B1 columbium carbide, spin-orbit: if heavy by isotropic Eliashberg theory in r²SCAN -> T_c (isotropic Migdal–Eliashberg) 16.3 K [experiment: superconducting temperature 10.3 K]
Ag2PdO3 in C2/m by Boltzmann equation in r²SCAN -> wave-like tunneling fraction of the lattice thermal conductivity at 300 K from the Boltzmann transport equation with r2SCAN 6.38 %, lattice thermal conductivity anisotropy ratio κ_max/κ_min at 300 K (BTE, r2SCAN) 3.35, worst-direction phonon thermal conductivity k_ph at 300 K (Boltzmann transport, r2SCAN) 1.86 W/m·K, mean relative phonon linewidth at 300 K (BTE, r2SCAN) 2.28 %, direction-averaged lattice contribution to the thermal conductivity at 300 K from Boltzmann transport theory at the r2SCAN level 3.59 W/m·K
PbCuOSe in P4/nmm, No. 129 by r²SCAN -> transparency bandwidth above the lowest plasmon energy 0.45 eV, width of the energy window where the principal components of Re ε differ in sign 0.00 eV, chroma in the L*a*b* color space 13, L* value 44, CIELAB a* -10, CIELAB yellow-blue coordinate b* -7
AgAuSb2Te2 in Cc, No. 9 by r²SCAN+rVV10 -> net spin moment 0.00 Bohr magnetons per atom
CrHfSbO6(10-12) surface in P-31c, No. 163 by r²SCAN+U -> ionization potential (IP) 6.00 eV
TlTaS3 in Pnma, temperature: 600, bands: hse06, carriers: electrons, doping: 19 by perturbation theory (r²SCAN) -> electronic dielectric constant supplied to AMSET 10.0
MgSiAs2 (magnesium silicon arsenide) in P41212, No. 92 by r²SCAN -> net spin moment 0.00 Bohr magnetons per atom
Zr2NbC3 in P63/mmc, No. 194 by r²SCAN -> elastic shear modulus 149 GPa, Young's modulus E 374 GPa
HgBe3I4Br4 in Cc, No. 9 by r²SCAN -> theoretical lowest direct bandgap 2.67 eV
Ag2Au3(100) surface in P4/m, No. 83 by r²SCAN -> electron work function 4.80 eV
NiIr7Si8 in Pm, No. 6 by r²SCAN -> density 12.11 g/cm3, ΔE vs. competing phases -1 meV per atom, cohesive energy of the solid 6.45 eV atom⁻¹, N(E_F) 0.33 per eV per atom
TmAgTe2 in P-421m, No. 113, carriers: holes by PBEsol, with the gap widened to HSE06's (remark: 4f levels left out) -> optical dielectric constant ε_∞ with the gap opened to match HSE06 9.9, total (electronic + ionic) dielectric constant with the gap shifted to that of HSE06 20.5
CsRbMgCd2Te4 in Pbam, No. 55 by r²SCAN+rVV10 with the gap of HSE06, with independent particles -> k_film(248 nm) 1.67, n (film, λ = 248 nm) 2.82
open-framework Si (Si24) in Cmcm by r²SCAN -> effective electron mass m_n* in the direction of lowest mass 0.12 m₀, m*_e along the heaviest axis 2.41 m₀, energy separation to the next conduction band at the CBM 0.49 eV, smallest splitting between the lowest and next conduction bands near the conduction band minimum 0.09 eV, splitting between the spin-up and spin-down conduction band minima 0.00 eV, smallest principal effective mass of holes 0.16 m₀ [experiment: Si (Fd-3m): hole mass 0.55 m_e; Si (phase not stated): electron mass 0.19 m_e (smallest effective mass)]
MnCoGe2 in P21, No. 4, double counting: fixed, bands: r2scan, kelvin: 600 by r²SCAN+DMFT at 600 K with a fixed double counting, paramagnetic, with an assumed rate for phonons -> electrical resistivity at 600 K from dynamical mean-field theory 249 micro-ohm cm
ordered Sn0.125Ge0.875B3 in Cm, No. 8, gap: HSE06, wavelength: 589, thickness: 500 by r²SCAN with independent particles and HSE06's gap, where absorption reaches 1 per μm (remark: by direct transitions alone, 0.78 eV above the indirect gap) -> optical absorption edge taken at α = 1 μm⁻¹ 2.55 eV
Li2SiS3 in Cmc21, No. 36 by r²SCAN+rVV10 -> bulk modulus B_0 41 GPa
LiGaGeSe4 in I-4, No. 82 by r²SCAN+rVV10 -> theoretical lowest direct bandgap 1.23 eV
ScFeRh2(101) surface in P4/mmm, No. 123 by r²SCAN -> surface energy 2.09 J m⁻²
Mo4N2H in R3m, No. 160 by PBEsol -> formation energy -0.38 eV atom⁻¹
InAlN2 in Pna21 by r²SCAN -> bulk modulus B_0 174 GPa
AgGaGeSe4(121) surface in I-4, No. 82 by r²SCAN+rVV10 -> surface energy 0.61 J m⁻²
Ag2HgZn2 in I4/mmm, No. 139 by r²SCAN+rVV10 -> bulk modulus B_0 100 GPa
KPbAs in Pnma, No. 62 by r²SCAN+rVV10 -> mean atomic volume 32.6 Å^3/atom
BeGa2S4 in I-4, No. 82 by r²SCAN+rVV10 -> formation energy -0.95 eV atom⁻¹
NaBiTeSe in R3m, temperature: 300, bands: hse06, carriers: holes, doping: 19 by phonons at Γ and the response to a field (r²SCAN+rVV10) -> zero-frequency dielectric constant ε(0) given to AMSET 41.4, effective polar optical phonon energy ħω_po 20 meV
NdZr3F15 in R3m, No. 160 by HSE06 (remark: 4f levels left out) -> theoretical band gap E_g 8.34 eV
ZnGaSnAs3 in Cm, No. 8 by r²SCAN+rVV10 -> density 5.49 g/cm3, ΔE vs. competing phases 11 meV per atom, cohesive energy of the solid 3.18 eV atom⁻¹
K2Cd2Te3 in P41212 by HSE06 -> theoretical band gap E_g 1.93 eV [experiment: K2Cd2Te3 (P21/c): band gap 1.93 eV (optical)]
Mg3B5C in R32, No. 155 by r²SCAN -> r2SCAN λ⟨ω²⟩ with spin-orbit correction where applied 1231 meV², logarithmic average phonon frequency ω_log in r2SCAN, including any spin-orbit correction 66.7 meV
Sr2TiTaO6 in I4/m, No. 87 by r²SCAN -> net spin moment 0.00 Bohr magnetons per atom
InAl5Sb6 in Cm, (11-3) surface by r²SCAN+rVV10 -> surface energy 0.69 J m⁻²